Calculated properties

compound, symmetry, system, method, remark, result, lab value
W4Te3S5, -, atomically thin sheet, PBEsol, -, lattice constant a 6.416 Å; lattice constant b 12.05 Å; mean distance to the nearest neighbour 2.487 Å; height between the outermost atoms 3.479 Å; shortest distance from W to its first shell of neighbours 2.370 Å; longest distance from W to its first shell of neighbours 2.820 Å, -
KCuO, "I4/mmm, #139", -, HSEsol, -, calculated smallest direct gap 2.913 eV, -
BaCaPd4P4, "I4/mmm, #139", -, PET-OMAD-S (machine-learned potential), -, volume 17.6 Å³/atom, -
WMo, Amm2, -, optB86b-vdW, -, density of states within about 0.2 eV of the Fermi level 0.543 states/eV per atom, -
AuSbS2, "C2/m, #12", at 1.5 GPa, PBE, -, lattice constant a 6.957 Å; lattice constant b 3.872 Å; lattice constant c 7.368 Å; density 7.449 g/cm³; mean distance to the nearest neighbour 2.634 Å; shortest distance from Au to its first shell of neighbours 2.585 Å, -
CaBPF10, P-62m, -, PET-MAD-S 1.6 (machine-learned potential), -, volume 11.9 Å³/atom, -
HfMoN2, "P-6m2, #187", -, optB88-vdW, -, formation energy -1.15 eV/atom, -
GeSiO4, "Cmmm, #65", -, mBJ, -, calculated band gap 4.77 eV, -
BN, F-43m, "+2% biaxial strain in the (001) plane, other dimensions held", CHGNet 0.3.0 (machine-learned potential), -, "energy relative to the unstrained cell 11.48 meV/atom; mean in-plane stress, positive in tension 14.91 GPa", -
LiS, P-62m, -, PBE, -, calculated band gap 0.15 eV, -
La2MnIrO6 double perovskite, -, -, PBE+U, -, volume 13.2 Å³/atom, -
SrTiO3, "P4mm, #99", -, SCAN, -, calculated band gap 2.31 eV, "SrTiO3 (perovskite): band gap = 3.2 eV (indirect, approximate)"
NbSTe, "R3m, #160", -, PBE+D3(BJ), -, volume 21.7 Å³/atom, -
Ag3Al5, "Amm2, #38", -, PBEsol, -, lattice constant a 2.902 Å; lattice constant b 7.984 Å; lattice constant c 11.24 Å; density 5.845 g/cm³; mean distance to the nearest neighbour 2.780 Å, -
LiF, -, -0.5% biaxial strain in the (001) plane, RPBE+D3, -, static dielectric constant 12.0, "unstrained LiF (Fm-3m): static permittivity = 9.27 (298 K, static field)"
Mo4AlC3, "P63/mmc, #194", -1.5% uniaxial strain along [11-20], r2SCAN, -, volume 12.0 Å³/atom, -
Ag3Bi, "Pm-3m, #221", -, PET-OMAD-S (machine-learned potential), without LO-TO splitting, highest zone-center phonon 126 cm-1, -
In2ClI, "Amm2, #38", -, rev-vdW-DF2, -, formation energy -0.81 eV/atom, -
NaLiSe, "F-43m, #216", "-2.25% biaxial strain in the (001) plane, other dimensions held", PBE, without LO-TO splitting, highest zone-center phonon 257 cm-1, -
tetragonal BeSO4, -, at 2 GPa, PBE, -, volume 11.6 Å³/atom, BeSO4 (I-4) at ambient pressure: volume = 11.59 Å³/atom (diffraction)
Sc4InN5, "Immm, #71", -1.2% uniaxial strain along [001], r2SCAN, -, volume 11.6 Å³/atom, -
Zn2SbBr, P3m1, +2% uniaxial strain along [1-100], PBE+D3(BJ), -, lattice constant a 4.446 Å; lattice constant c 6.886 Å; density 4.776 g/cm³; mean distance to the nearest neighbour 2.577 Å; shortest distance from Br to its first shell of neighbours 2.668 Å; longest distance from Br to its first shell of neighbours 3.037 Å, -
BiOCl, -, atomically thin sheet, HSE06@PBE, -, electron affinity 4.24 eV, -
MoTaN2, "Pnnm, #58", -, WC, -, calculated band gap 0.00 eV, -